Computed values

formula	space group	case	method	remark	result	lab value
Bi₂BaO₆	#162	start: r²SCAN	G0W0@r2SCAN	-	lowest direct E_g^QP (G0W0 from r2SCAN) 3.24 eV; difference between the direct and fundamental band gaps (G0W0 from r2SCAN) 0.07 eV	optical gap 2.6 eV (diffuse reflectance)
Zr₅N₂	#15	(100) facet	DFT (r2SCAN)	on the first side of (100), next to Zr	energy of dissociatively adsorbed H₂O with adjacent fragments, using the r²SCAN functional -3.82 eV	-
wurtzite-stannite MgCu₂SiS₄	-	-	r2SCAN+rVV10	-	E_form -0.85 eV atom⁻¹	-
Al₃Ir₂Li₃	#160	-	DFT (r2SCAN)	-	E_form -0.66 eV atom⁻¹	-
AlInP₂	#115	vanadium atom occupying an In lattice site	the study of a defect in HSE06 (with r2SCAN's lattice and size correction)	-	HSE06 defect acceptor level above the VBM 1.66 eV; distance of the deepest charge transition level from the closer band edge, calculated with HSE06 0.62 eV	-
PdSe (palladium monoselenide)	#84	(120) facet	r2SCAN+rVV10	-	surface energy 0.93 J/m^2	-
YRb₃F₆	#139	-	r2SCAN+U ΔSCF, scaled to measurement	-	predicted lowest Ce³⁺ 4f → 5d excitation energy 4.08 eV	-
PrTa3O9	P21/m	-	hybrid DFT (HSE06)	4f levels left out	calculated VBM–CBM gap 4.75 eV	-
double perovskite CaBa₂TeO₆	-	-	DFT (r2SCAN)	-	calculated VBM–CBM gap 4.17 eV	-
orthorhombic magnesium germanium nitride	#33	-	evGW0	-	calculated VBM–CBM gap 4.79 eV	MgGeN2 (Pna21): band gap 4.28 eV (film, optical transmittance)
Al₂₄Sr₁₆O₄₈TeSe₃	#216	-	DFT (r2SCAN)	-	cell volume per atom 17.7 Å^3/atom	-
Zn₂CdMgO₄	#31	(210) facet	DFT (r2SCAN)	-	surface energy 1.11 J/m^2	-